{"formula": "V5Se2S2", "sg": "#12", "case": "+3.6% (001) biaxial strain", "xc": "PBEsol", "volume [Å³/atom]": 15.1}
{"formula": "Ag2ZnSnS4", "sg": "Fmm2", "xc": "MACE-MPA-0 (machine-learned potential)", "volume [Å³/atom]": 23.6}
{"formula": "Ta7Ti", "sg": "#123", "case": "+2% [001] uniaxial strain", "xc": "r2SCAN", "volume [Å³/atom]": 18.1}
{"formula": "Y6N5F", "sg": "#12", "case": "-2% (001) biaxial strain", "xc": "r2SCAN", "volume [Å³/atom]": 14.3}
{"formula": "Ru3CoCu6Al2", "sg": "Cm", "case": "+1.5% uniaxial strain along [010]", "xc": "PET-OMat-S (machine-learned potential)", "volume [Å³/atom]": 12.7}
{"formula": "Nb2Sn3SSe9", "sg": "P3m1", "case": "+3% biaxial strain in the (0001) plane", "xc": "rev-vdW-DF2", "volume [Å³/atom]": 24.9}
{"formula": "Pt2PdSi4", "sg": "#166", "case": "-2.4% (0001) biaxial strain", "xc": "PBEsol", "volume [Å³/atom]": 15.3}
{"formula": "In5Pd8Ni", "sg": "#38", "xc": "MACE-MPA-0 (machine-learned potential)", "volume [Å³/atom]": 17.0}
{"formula": "PtBaTeO6", "sg": "#149", "xc": "PBEsol", "volume [Å³/atom]": 15.3}
{"formula": "ordered Ba0.5Sr0.5ZnSn", "sg": "#164", "xc": "PET-OMat-S (machine-learned potential)", "volume [Å³/atom]": 30.4}
{"formula": "CsCl-type SrTe", "sg": "#221", "xc": "LDA", "volume [Å³/atom]": 31.4}
{"formula": "Sn2Ge3Se2Te3", "sg": "Imm2", "case": "-1.5% uniaxial strain along [001]", "xc": "HSE06", "volume [Å³/atom]": 27.7}
{"formula": "BiCaSe2Br", "sg": "#12", "xc": "r2SCAN", "volume [Å³/atom]": 30.7}
{"formula": "Sn2AgCuPd4", "sg": "#129", "xc": "PET-OMat-S (machine-learned potential)", "volume [Å³/atom]": 16.5}
{"formula": "Zr2CdC", "sg": "P63/mmc", "xc": "PET-OMat-S (machine-learned potential)", "volume [Å³/atom]": 18.5}
{"formula": "delta-Ga3Ni5", "xc": "PBEsol", "volume [Å³/atom]": 11.4, "lab value": "volume = 11.92 Å³/atom (diffraction)"}
{"formula": "ZnCoSr2O2S2", "sg": "#156", "xc": "LDA+U", "volume [Å³/atom]": 17.7}
{"formula": "PbGeS3", "sg": "#162", "xc": "rev-vdW-DF2", "volume [Å³/atom]": 24.2}
{"formula": "LaYMnRh2", "sg": "Pmmm", "xc": "SevenNet-l3i5 (machine-learned potential)", "volume [Å³/atom]": 21.3}
{"formula": "Sb3AsS3", "sg": "#166", "case": "-1.5% (0001) biaxial strain", "xc": "r²SCAN+D3(BJ)", "volume [Å³/atom]": 24.8}
{"formula": "eta-AuSn4", "sg": "Ccce", "xc": "rSCAN", "volume [Å³/atom]": 25.4, "lab value": "AuSn4 (Aea2): volume = 24.84 Å³/atom (diffraction)"}
{"formula": "IrZnCsCl6", "sg": "#149", "xc": "SevenNet-l3i5+D3(BJ) (machine-learned potential)", "volume [Å³/atom]": 28.7}
{"formula": "Ag3Cl5", "sg": "#12", "case": "+3% [010] uniaxial strain", "xc": "vdW-DF2", "volume [Å³/atom]": 27.2}
{"formula": "Ga2Zn3Ni3", "sg": "#47", "xc": "PBEsol", "volume [Å³/atom]": 12.3}
{"formula": "NaGaSe2", "sg": "Ibam", "xc": "r²SCAN+D3(BJ)", "volume [Å³/atom]": 22.4}
{"formula": "SnLi2MgS4", "sg": "#121", "xc": "WC", "volume [Å³/atom]": 22.2}
{"formula": "stannite HgCu2GeS4", "sg": "#121", "xc": "r2SCAN", "volume [Å³/atom]": 19.9, "lab value": "volume = 19.84 Å³/atom (diffraction)"}
{"formula": "CdLa3O4", "sg": "#221", "xc": "LDA+U", "volume [Å³/atom]": 15.9}
{"formula": "HgCsN3O6", "sg": "#146", "xc": "MACE-MPA-0 (machine-learned potential)", "volume [Å³/atom]": 17.2}
{"formula": "WLaO4", "sg": "#88", "xc": "PBEsol", "volume [Å³/atom]": 14.0}
{"formula": "Ag2InSeS2", "sg": "Cc", "xc": "r2SCAN", "volume [Å³/atom]": 24.9}
{"formula": "B5Al3PSb7", "sg": "#25", "xc": "PBEsol", "volume [Å³/atom]": 20.9}